Simulation summary

La<sub>2</sub>Ga<sub>2</sub>Sn (space group P4/mbm), Al<sub>Sn</sub>, 1 in 6 / r2SCAN / lattice constant a: 7.465 Å / lattice constant c: 4.705 Å / mean distance from the doped site to its 4 nearest neighbours: 2.880 Å / change in volume per atom: -0.734 %
ZrSe<sub>3</sub> (space group P2<sub>1</sub>/m) / r²SCAN+rVV10 / lattice constant a: 5.439 Å / lattice constant b: 3.763 Å / lattice constant c: 9.495 Å [experiment: a = 5.415, b = 3.753, c = 9.473 Å (295 K, powder X-ray diffraction, on the paper's own axes)]